Simulation summary

Ru5Co (space group P4/mmm) / DFT (PBEsol) (remark: doubtful) / largest on-site spin moment: 0.518 μB / degree of spin polarisation around EF: -0.49 %
FRuTe (space group P3m1, no. 156) / HSE06 hybrid DFT / largest on-site spin moment: 0.945 μB
nickel metasilicate (space group R3̄, no. 148), -2.25% uniaxial deformation along [0001], cell otherwise fixed / TASK / largest on-site spin moment: 1.686 μB
AlCsCuF₆ (space group C2, no. 5), with the lattice vectors of CsAgAlF₆ / HSE06 hybrid DFT / largest on-site spin moment: 0.845 μB
Ca5VO6 (space group C2/m), -2% uniaxial strain along [010] / DFT (PBEsol) (remark: not the ground state) / largest on-site spin moment: 2.232 μB / strain energy: 3.202 meV per atom / uniaxial stress (tension positive): -4.067 GPa
AgFeSe₂ (space group I4̄2d, no. 122), with the lattice vectors of AgFeS₂ / r2SCAN meta-GGA / largest on-site spin moment: 3.277 μB
Mg3Mn2HgS6 (space group P3m1) / DFT (PBEsol) (remark: not the ground state) / largest on-site spin moment: 4.250 μB
SrCoS2O8 (space group C2/m) / r2SCAN meta-GGA / largest on-site spin moment: 2.658 μB
Br₄CuSr (space group I4/mcm, no. 140) / TASK / largest on-site spin moment: 0.497 μB
Ni2SiO4 (space group Fd-3m), -1.5% biaxial strain in the (111) plane / LDA+U / largest on-site spin moment: 1.754 μB; vs experiment: unstrained Ni2SiO4 (Pnma): ordered moment = 2.08 μB (for Ni, 2 K, neutron powder diffraction)
La₂Mn₂O₃Te₂ (space group I4/mmm, no. 139), with the lattice vectors of La₂Mn₂O₃Se₂ / TASK / largest on-site spin moment: 4.416 μB
MnO₆Sr₂Te (space group I4/m, no. 87) / PBE0-1/3 (remark: not the ground state) / largest on-site spin moment: 4.582 μB
ErIn₂N₆Sc₃ (space group P3m1, no. 156) / r2SCAN meta-GGA / largest on-site spin moment: 2.931 μB
Ba₂BiO₆Os (space group R3̄, no. 148), +0.75% strain applied along the [11̄00] axis / r2SCAN meta-GGA (remark: not the ground state) / largest on-site spin moment: 1.629 μB / strain energy: 0.117 meV per atom / uniaxial stress (tension positive): 0.718 GPa
F₆Li₂MoNa (space group R3̄, no. 148), +3% uniaxial deformation along [0001], cell otherwise fixed / optB88-vdW / largest on-site spin moment: 2.542 μB
Ga₃GdO₆ (space group R3, no. 146), +2.4% strain applied along the [0001] axis / PBEsol+SOC / largest on-site spin moment: 6.736 μB / largest absolute orbital contribution to an atom's magnetic moment: 0.018 μB
Ni₂O₇PbSn₂ (space group I4/mmm, no. 139) / r2SCAN meta-GGA (remark: not the ground state) / largest on-site spin moment: 1.688 μB
NiPtBr6 (space group R-3) / vdW-DF-cx (remark: not the ground state) / largest on-site spin moment: 1.212 μB
TiCrNiAl (space group F-43m), -2.4% uniaxial strain along [001] / LAK / largest on-site spin moment: 3.746 μB
chromium tetrafluoride (space group P2₁/c, no. 14) / PBEsol+SOC / largest on-site spin moment: 1.909 μB / largest absolute orbital contribution to an atom's magnetic moment: 0.050 μB
Cd₃MnSe₄ (space group P4̄2m, no. 111) / r2SCAN+rVV10 / largest on-site spin moment: 4.442 μB
CaMnO₈Te₂ (space group C2/m, no. 12) / HSE06 hybrid DFT / largest on-site spin moment: 2.729 μB
Cd₂MnS₃ (space group P6₃mc, no. 186), under biaxial strain of +3% in the (112̄0) plane, other dimensions fixed / WC (remark: not the ground state) / largest on-site spin moment: 4.590 μB
cesium sodium iron chloride double perovskite (space group Fm3̄m, no. 225), applied [001]–[110] shear of +2.25% / revTPSS / largest on-site spin moment: 3.919 μB; vs experiment: unstrained Cs2NaFeCl6 (Fm-3m): ordered moment = 3.4 μB (for Fe, 1.5 K, neutron powder diffraction)
Cs2MoF5 (space group P4/mmm), -0.75% biaxial strain in the (001) plane / r2SCANh (remark: not the ground state) / largest on-site spin moment: 2.574 μB
Br₄GaMoO (space group C2, no. 5) / r2SCAN+rVV10 / largest on-site spin moment: 0.863 μB
NaCeS2 (space group R-3m) / HSE03 / largest on-site spin moment: 0.984 μB
Ge₄Mn₃S₃Se₄ (space group R3m, no. 160) / HSE06 hybrid DFT (remark: not the ground state) / largest on-site spin moment: 4.622 μB
GaNiO₃ (space group P6₃/mmc, no. 194), (112̄0)-plane biaxial strain: +1% / HSE06 hybrid DFT / largest on-site spin moment: 0.998 μB / strain energy: -51.84 meV per atom / average in-plane stress (tensile positive): -4.397 GPa
Li₃O₄Rh (space group Cmmm, no. 65), under biaxial strain of +2% in the (010) plane, other dimensions fixed / TASK / largest on-site spin moment: 1.093 μB
Cu2CrInO4 (space group C2/m) / AM05+U (remark: not the ground state) / largest on-site spin moment: 3.052 μB
CaFeOS (space group P2₁, no. 4) / DFT-LDA / largest on-site spin moment: 3.373 μB